{"compound": "Ge3N4", "space_group": "I-43d", "method": "r2SCAN+rVV10", "calculated max. energy gap near EF [eV]": 2.349, "calculated gap between the highest occupied and lowest unoccupied levels [eV]": 2.349}
{"compound": "Cs4SnS4", "space_group": "P-43m", "system": "substitutional Cl on the S site (Cl_S), site fraction 1/16", "method": "HSE06@PBE", "remark": "doubtful", "calculated max. energy gap near EF [eV]": 1.159}
{"compound": "WMoSe3Te", "space_group": "P3m1", "system": "substitutional In on the W site (In_W), site fraction 1/4", "method": "DFT-HSE06", "remark": "doubtful: the moment doesn't fit the electron count, so bands are partly filled on this k-mesh", "calculated max. energy gap near EF [eV]": 0.259, "calculated gap between the highest occupied and lowest unoccupied levels [eV]": 0.000, "M_tot per cell [μ_B]": 1.5, "largest local magnetic moment (spin contribution) [μ_B]": 0.225}
{"compound": "zinc-blende BeSe", "space_group": "F-43m", "system": "neutral Li interstitial, 32-atom cell", "method": "DFT-r2SCAN", "calculated max. energy gap near EF [eV]": 3.074, "calculated gap between the highest occupied and lowest unoccupied levels [eV]": 0.000, "observed": "undoped BeSe (F-43m): band gap 4.0 eV"}
{"compound": "Y2TaNbO8", "space_group": "C2", "system": "neutral missing Y atom (v_Y) (site 2 of 2), calculated in a cell of 24 atoms", "method": "DFT-HSE06", "remark": "doubtful: the cell, or its vacuum, may be too small for this result", "calculated max. energy gap near EF [eV]": 2.473, "calculated gap between the highest occupied and lowest unoccupied levels [eV]": 1.305}
{"compound": "AlSb", "space_group": "I-4m2", "system": "biaxially strained by -1.5% in the (001) plane", "method": "DFT-PBE", "calculated max. energy gap near EF [eV]": 1.002, "calculated gap between the highest occupied and lowest unoccupied levels [eV]": 1.002, "observed": "unstrained AlSb (F-43m): band gap 1.58 eV (indirect)"}
{"compound": "GaAl3O6", "space_group": "Cm", "system": "N substituting for O (site 1 of 6), 1 in 18", "method": "PBE0@PBE", "remark": "doubtful", "calculated max. energy gap near EF [eV]": 3.910, "observed": "GaAl3O6 (alloy, R-3c): band gap 7.88 eV (film, XPS energy-loss onset)"}
{"compound": "WS2", "system": "sheet, under +0.5% of biaxial strain in its plane", "method": "DFT-PBE", "calculated max. energy gap near EF [eV]": 1.875, "calculated gap between the highest occupied and lowest unoccupied levels [eV]": 1.875}
{"compound": "TaNbWSe4S2", "system": "neutral missing S atom (v_S) (next to 2 Ta and 1 W) in a sheet, calculated in a cell of 27 atoms", "method": "DFT-r2SCAN", "calculated max. energy gap near EF [eV]": 0.962, "calculated gap between the highest occupied and lowest unoccupied levels [eV]": 0.192}
{"compound": "MgLa2GeO6", "space_group": "Pmm2", "system": "neutral O vacancy (site 1 of 5), 30-atom cell", "method": "PBE0", "calculated max. energy gap near EF [eV]": 4.870, "calculated gap between the highest occupied and lowest unoccupied levels [eV]": 4.870}
{"compound": "Cs2RbI3", "space_group": "I4/mmm", "system": "neutral missing Cs atom (v_Cs), calculated in a cell of 30 atoms", "method": "DFT-PBEsol", "calculated max. energy gap near EF [eV]": 3.888, "calculated gap between the highest occupied and lowest unoccupied levels [eV]": 0.000}
{"compound": "BaSrCd4P4", "space_group": "P-1", "method": "DFT-PBEsol", "calculated max. energy gap near EF [eV]": 0.762, "calculated gap between the highest occupied and lowest unoccupied levels [eV]": 0.762}
{"compound": "TiO2-II", "system": "neutral missing O atom (v_O), calculated in a cell of 24 atoms", "method": "DFT-HSE06", "calculated max. energy gap near EF [eV]": 3.239, "calculated gap between the highest occupied and lowest unoccupied levels [eV]": 0.757, "observed": "TiO2 (Pbcn): band gap 3.18 eV (powder, nanostructure, valence-loss EELS and UV-VIS diffuse reflectance)"}
{"compound": "Ba2ZnO3", "space_group": "C2/c", "system": "neutral native Zn interstitial (Zn_i), calculated in a cell of 24 atoms", "method": "HSE06@PBE", "calculated max. energy gap near EF [eV]": 2.734, "calculated gap between the highest occupied and lowest unoccupied levels [eV]": 2.734}
{"compound": "SnGeSeTe", "space_group": "R3m", "system": "neutral H interstitial, 28-atom cell", "method": "DFT-PBEsol", "calculated max. energy gap near EF [eV]": 0.354, "calculated gap between the highest occupied and lowest unoccupied levels [eV]": 0.000}
{"compound": "beta-Sn3N4", "space_group": "P63/m", "method": "PBE0@PBE", "calculated max. energy gap near EF [eV]": 1.956, "calculated gap between the highest occupied and lowest unoccupied levels [eV]": 1.956, "observed": "Sn3N4 (γ, spinel, Fd-3m): band gap 1.55 eV"}